Task: estimate the r2SCAN0 result for NaTlS2 (R-3m, no. 166).
Answer: calculated band gap 2.40 eV

Q: What does B3LYP give for Na2LiY3S6 (C2/m)?
A: The calculated band gap is 3.62 eV.

Q: What does HSE06@PBE give for tin disulfide (I-42d, no. 122)?
A: The calculated band gap is 2.78 eV.
Measurements on SnS2 (CdI2 type, P-3m1) find a band gap of 2.22 eV (single crystal, 300 K, indirect, allowed transitions, optical absorption).

Task: estimate the PBEsol result for Mg2HgSSe2 (I-4m2, no. 119) (on the lattice of Cd2HgSSe2).
Answer: calculated band gap 0.87 eV

Q: What does PBEsol give for Na2Zn (I4/mcm, no. 140) (on the lattice of Na2Au)?
A: The calculated band gap is 0.00 eV.

Task: estimate the revPBE result for B2NP (P3m1, no. 156) (at 4.5 GPa).
Answer: calculated band gap 0.41 eV

Task: estimate the HSE06 result for otavite (cadmium carbonate) (R-3c, no. 167) (+1.5% uniaxial strain along [0001]).
Answer: calculated band gap 4.76 eV

Q: What does HSE06 give for ordered Sc0.75Ga0.25N (Cm, no. 8)?
A: The calculated band gap is 2.43 eV.

Q: What does revTPSS give for BaPd (Cmcm, no. 63)?
A: The calculated band gap is 0.00 eV.

Task: estimate the LDA result for YRh3Ga (Pm-3m, no. 221).
Answer: calculated band gap 0.00 eV

Q: What does PBEsol give for KMgSb (P4/nmm, no. 129)?
A: The calculated band gap is 1.31 eV.

Q: What does HSE06 give for BaMg2Sb2 (C2/m, no. 12)?
A: The calculated band gap is 1.43 eV.

Task: estimate the r2SCAN result for ferroelectric sodium nitrite (+1.5% shear strain between [010] and [100]).
Answer: calculated band gap 2.76 eV
As measured, unstrained NaNO2 (Imm2) has an optical gap of 3.14 eV (293 K).

Q: What does PBEsol give for ordered K0.25Li0.75F (Pm-3m, no. 221)?
A: The calculated band gap is 5.86 eV.

Task: estimate the LDA result for rock salt tantalum carbide (+1.6% biaxial strain in the (001) plane, other dimensions held).
Answer: calculated band gap 0.00 eV

Q: What does WC give for ZrSiO4 (I41/amd) (at 10 GPa)?
A: The calculated band gap is 4.79 eV.
In the lab, ZrSiO4 (I41/amd) at ambient pressure shows a band gap of 7.1 eV (estimate from synchrotron-excited luminescence spectra).